Compound	Space group	Case	Method	Remark	Result	measured
AgIn<sub>5</sub>Se<sub>8</sub>	P-42m	-	hybrid DFT (HSE06)	-	calculated band gap 1.18 eV	band gap 1.1 eV (polycrystal, UV-vis absorption edge)
lead dioxide (PbO<sub>2</sub>)	Pnma	-	DFT (r2SCAN)	-	calculated band gap 0.00 eV	PbO2 (β, P42/mnm): optical gap 1.7 eV
Ca<sub>2</sub>VN<sub>3</sub>	C2/c	-	GW (G₀W₀@r2SCAN)	-	calculated band gap 2.94 eV	-
ordered In<sub>1.5</sub>Ga<sub>0.5</sub>O<sub>3</sub>	Ia-3	-	a fit to the RPA's screening (on r2SCAN's bands)	-	inverse range of the screening 1.41 Å⁻¹	-
2H-copper aluminum oxide	P6<sub>3</sub>/mmc	-	DFT (r2SCAN)	-	formation energy -2.30 eV/atom	-
ScZrN<sub>2</sub>	P4/mmm	spin-orbit: if heavy	linear response in r2SCAN	-	electron-phonon coupling λ 0.42	-
Mg<sub>3</sub>Nb<sub>2</sub>O<sub>8</sub>	C2/m	-	hybrid DFT (HSE06)	-	calculated band gap 4.32 eV	-
BiAlTeO<sub>6</sub>	P-31c	-	r2SCAN+rVV10	-	shear modulus 78 GPa; Young's modulus 202 GPa	-
Li<sub>2</sub>ErCuBr<sub>6</sub>	C2	-	r2SCAN+rVV10	-	lowest optical vibration at Γ 53 cm⁻¹; highest vibration at Γ, with the longitudinal shift 287 cm⁻¹; mean frequency of the polar vibrations 128 cm⁻¹	-
CaTa<sub>4</sub>O<sub>11</sub>	P6<sub>3</sub>22	-	hybrid DFT (HSE06)	-	calculated least direct gap 5.25 eV	band gap 4.4 eV (powder)
Zn2SiS4	I-4	temperature: 300	Boltzmann equation in r2SCAN	-	mean lattice thermal conductivity at 300 K by the Boltzmann equation in r2SCAN 11.03 W/(m K); lattice thermal conductivity in r2SCAN at 300 K in the worst direction 10.59 W/(m K); ratio of the lattice thermal conductivity in r2SCAN at 300 K in the best direction to that in the worst 1.06; mean width of the phonons, as a share of their frequency, in r2SCAN at 300 K 1.1 %; share of the lattice thermal conductivity that is tunnelling between modes at 300 K by the Boltzmann equation in r2SCAN 0.71 %	-
MgAu<sub>3</sub>	P6<sub>3</sub>/mmc	-	DFT (r2SCAN)	-	density 14.76 g/cm³; energy above competing phases 6 meV/atom; cohesive energy 3.40 eV/atom; states at Fermi level 0.26 per eV per atom	-
ZnGaPS	R3m	-	DFT (r2SCAN)	-	lattice thermal conductivity in its best direction at 300 K by the Boltzmann equation in r2SCAN 33.02 W/(m K)	-
BaAgIn<sub>2</sub>Sn	I4mm	-	DFT (r2SCAN)	-	density 6.92 g/cm³; energy above competing phases -26 meV/atom; cohesive energy 3.09 eV/atom; states at Fermi level 0.23 per eV per atom	-
Hf<sub>6</sub>PtC<sub>4</sub>	Cmcm	temperature: 300, mass of: C, mass: 60.0	Boltzmann equation in r2SCAN+rVV10, with C's mass set to 60	without scattering by electrons; metallic, and in good metals electrons carry most of the heat; the lattice part leaves out scattering by electrons, so may be too high	mean lattice thermal conductivity at 300 K by the Boltzmann equation in r2SCAN, with one element's mass changed 10.98 W/(m K); lattice thermal conductivity in its best direction at 300 K by the Boltzmann equation in r2SCAN, with one element's mass changed 14.62 W/(m K); lattice thermal conductivity in its worst direction at 300 K by the Boltzmann equation in r2SCAN, with one element's mass changed 7.28 W/(m K); ratio of the best direction's lattice thermal conductivity to the worst's at 300 K by the Boltzmann equation in r2SCAN, with one element's mass changed 2.01; mean lattice thermal conductivity with one isotope of each element at 300 K by the Boltzmann equation in r2SCAN, with one element's mass changed 11.12 W/(m K); lattice thermal conductivity along a at 300 K by the Boltzmann equation in r2SCAN, with one element's mass changed 14.62 W/(m K)	-
Ba<sub>3</sub>Te<sub>2</sub>O<sub>9</sub>	P6<sub>3</sub>/mmc	-	DFT (r2SCAN)	-	shear modulus 36 GPa; Young's modulus 93 GPa	-
U<sub>2</sub>NiGe<sub>2</sub>	C2/m	-	DFT (r2SCAN)	-	width of the hyperbolic range of photon energy 0.00 eV; chroma C* 2; lightness L* 77; redness a* -1; yellowness b* 2; least plasma energy over polarisations 0.98 eV	-
ZnGa2S4	P-42m	-	DD-r2SCANH with spin-orbit coupling	-	calculated band gap 3.67 eV	-
AlGeTe3	P-31m	-	hybrid DFT (HSE06)	-	calculated least direct gap 1.79 eV	-
HgZnTe2	P-4m2	-	r2SCAN+rVV10	-	density 6.93 g/cm³; energy above competing phases 11 meV/atom; cohesive energy 2.19 eV/atom	-
Mn<sub>3</sub>Co<sub>4</sub>Ge	I4/mmm	-	DFT (r2SCAN)	-	volume 12.1 Å³/atom	-
Sr<sub>2</sub>Pb<sub>3</sub>O<sub>8</sub>	P6<sub>3</sub>mc	-	DFT (r2SCAN)	-	bulk modulus 88 GPa	-
(211) A15 Ti<sub>3</sub>Hg surface	Pm-3n	-	DFT (r2SCAN)	-	work function 3.75 eV	-
α-germanium monosulfide	-	-	DFT (r2SCAN)	-	electron-phonon coupling λ with 0.05 holes per atom in r2SCAN 0.78; logarithmic mean energy of the phonons that couple with 0.05 holes per atom in r2SCAN 13.8 meV; superconducting temperature by anisotropic theory with 0.05 holes per atom in r2SCAN 7.0 K; superconducting temperature with 0.05 holes per atom in r2SCAN 6.6 K	-